[GGA-PBEsol] La2NiTiO6 (P4/mmm, #123), pressure: 6 GPa: DOS near E_F (about ±0.2 eV) = 0.192 states/eV per atom, spin polarization near E_F = 6.10 %, largest single-site spin moment (m_max) = 0.273 Bohr magnetons [experiment: La2NiTiO6 (P21/c) at ambient pressure: ordered moment 2.05 μB (for Ni, 1.5 K, neutron powder diffraction)]
[GGA-PBE] ScNi4Ge2 (P42/mnm): cell parameter a = 7.087 angstrom, lattice constant c = 3.766 angstrom
[DFT-LDA] PbCdSe2 (P3m1, #156): average volume per atom = 31.4 Å³ per atom
[revPBE] ordered LiFeP0.5As0.5 (P4mm, #99), under biaxial strain of +3% in the (110) plane: DOS near E_F (about ±0.2 eV) = 0.567 states/eV per atom
[vdW-DF-cx] ordered Sn0.25Ge0.75O2 (Immm, #71) (remark: doubtful: it includes the strain energy of another functional's geometry): heat of formation = -1.64 eV atom⁻¹
[SCAN] Cu3Au-type HfRh3, pressure: 4 GPa: DOS near E_F (about ±0.2 eV) = 0.746 states/eV per atom, average Fermi velocity = 4.844 10⁵ m/s
[GFN1-xTB (tight binding)] Mo3ReS8 (P-6m2, #187), -1.5% uniaxial deformation along [1-100] (remark: doubtful: it relaxed to a cell whose proportions differ from the given one's by over 8%): DOS near E_F (about ±0.4 eV) = 0.201 states/eV per atom, total energy per atom referenced to zero strain = 1.383 meV/atom, stress along the uniaxial loading direction (positive for tension) = -1.669 GPa
[PET-OMat-S (machine-learned potential)] TiMoIrAg (Pmm2, #25): lowest optical-branch frequency at the BZ center (negative for an imaginary mode) = 57.18 1/cm
[MACE-MPA-0 (machine-learned potential)] ordered InP0.25As0.5Sb0.25 (Pmm2, #25): bulk modulus K = 51 GPa
[r²SCAN] LuTaO4 (P2/c, #13) (remark: without LO-TO splitting): maximum zone-center phonon frequency (no LO-TO splitting) = 821 1/cm
[r²SCAN] La3YV4O16 (C222): largest single-site spin moment (m_max) = 0.000 Bohr magnetons
[PBE+D3(BJ)] ordered AlTe0.5Se0.375S0.125 (P3m1, #156): hole effective mass (harmonic mean over directions) = 0.353 mₑ
[MACE-MPA-0 (machine-learned potential)] Sc2O3 (R-3c, #167), pressure: 2 GPa: average volume per atom = 11.8 Å³ per atom [experiment: Sc2O3 (Ia-3) at ambient pressure: volume 11.92 Å³/atom (diffraction)]
[Stillinger-Weber (force field)] Zn4SSe3 (Pm): E − E(Cm order, 42% unlike pairs) = 1.054 meV/atom
[GGA-PBEsol] NaYF4 (R-3m), +1.5% uniaxial strain along [0001]: calculated band-gap energy = 6.65 eV
[r²SCAN] Be2TaVC2 (P-6m2, #187), under biaxial strain of -0.75% in the (10-10) plane: DOS near E_F (about ±0.2 eV) = 0.429 states/eV per atom